compound	space group	method	V/N [Å^3/atom]	measured
trigonal Li₅Ga₂Al₂	P-3m1	DFT (PBEsol)	15.2	-
hexagonal Ti₂AlC	P6₃/mmc	DFT (r2SCAN)	13.9	-
triclinic NaBi₃S₅	P-1	HSEsol	25.9	-
orthorhombic CsRb₂InAs₂	Ibam	r²SCAN+rVV10	37.8	-
BaCeO3	Pnma	DFT (r2SCAN)	17.1	volume 17.02 Å³/atom (298 K, diffraction)
cubic MgSn₃Sb₃Te	Pm-3m	r²SCAN+rVV10	28.5	-
hexagonal tungsten(IV) oxide	P6₃/mmc	r²SCAN+rVV10	11.3	WO2 (P21/c): volume 11.09 Å³/atom (diffraction)
monoclinic CdIn₂GeN₄	Pc	DFT (r2SCAN)	14.3	-
rhombohedral Sr₅Ca₄MgTe₁₀	R3m	DFT (r2SCAN)	35.4	-
orthorhombic ordered Ga₀.₅Al₀.₅P	Pmc2₁	DFT (r2SCAN)	20.4	-
tetragonal barium tungsten oxide	-	r²SCANh	16.8	-
rhombohedral BaMnF₆	R-3m	DFT (r2SCAN)	13.8	-